DFT results

[DFT-HSE06] Li₂PbO₂ (#139): calculated band gap = 2.74 eV
[an optimally tuned hybrid with spin-orbit coupling] Mg₂OSe (#59): calculated band gap = 4.45 eV
[DFT-r2SCAN] K4W4O13 (P4/mmm): calculated band gap = 0.00 eV
[r2SCAN0] Rb₂Ca₃Bi₂O₉ (#155): calculated band gap = 4.33 eV
[DD-RSH-CAM with spin-orbit coupling] BaCaBe4N4 (P4/nbm): calculated band gap = 3.39 eV
[DFT-HSE06] In₈W₇Se₂₂ (#174): calculated band gap = 0.57 eV
[DFT (LDA)] TaPd₂Pt (#139): calculated band gap = 0.00 eV
[DFT-HSE06] Sr₃Lu(BO₃)₃ (#36): calculated band gap = 5.44 eV
[DFT-HSE06] NaLi₂NbSi₄O₁₂ (#13): calculated band gap = 4.19 eV
[DFT-HSE06] Li₂YSiN₃ (#12): calculated band gap = 2.74 eV
[r2SCAN+rVV10] MoSeCl (#2): calculated band gap = 0.87 eV
[DFT-HSE06] Ta₄Si₂Te₅S₃ (#1): calculated band gap = 0.26 eV
[r2SCAN+rVV10] NaMo3Te3 (P63/m): calculated band gap = 0.00 eV
[HSE06+D3] ordered InSb₀.₁₂₅As₀.₈₇₅ (#216): calculated band gap = 0.39 eV
[DFT-r2SCAN] TaO(AsO4) (Cmc21): calculated band gap = 4.07 eV
[r2SCAN+rVV10] Cs₂KGaF₆ (#166): calculated band gap = 7.07 eV
[GW (G0W0@r2SCAN)] BeCN₂ (#36): calculated band gap = 2.43 eV
[DFT-HSE06] scheelite-type SrWO₄: calculated band gap = 6.18 eV
[DFT-r2SCAN] BiVO4 (P21/m): calculated band gap = 3.16 eV
[DFT-HSE06] Be₂Si₃CN₄ (#36): calculated band gap = 4.36 eV
[DFT-HSE06] MgGeN2 (I-42d): calculated band gap = 3.96 eV [observed: MgGeN2 (Pna21): band gap 4.28 eV (film, optical transmittance)]
[DFT-r2SCAN] NiMo6Te8 (P-1): calculated band gap = 0.00 eV
[DFT-HSE06] LiLa₃SnTe₃ (#221): calculated band gap = 0.00 eV
[an optimally tuned hybrid with spin-orbit coupling] Cs₃NbTe₄ (#62): calculated band gap = 2.72 eV
[DFT-HSE06] Cs₂O (#87): calculated band gap = 1.16 eV [observed: Cs2O (R-3m): band gap 2.0 eV (approximate)]
[r2SCANh] K₈Ba₃HgIr₄O₁₆ (#5): calculated band gap = 1.24 eV
[DFT-HSE06] HgIn₄Se₃ (#31): calculated band gap = 0.13 eV
[DFT-HSE06] Zn₂₆SnTe₂₇ (#216): calculated band gap = 0.99 eV
[DD-r2SCANH with spin-orbit coupling] CsAlAs₂Se₅ (#1): calculated band gap = 2.72 eV
[G0W0 with spin-orbit coupling] AgW₂Se₂S₂I (#7): calculated band gap = 1.03 eV
[DFT-HSE06] SrGe (Pnma): calculated band gap = 0.00 eV
[r2SCAN+rVV10] InS (#139): calculated band gap = 0.27 eV [observed: InS (β, orthorhombic, Pnnm): band gap 2.07 eV (indirect)]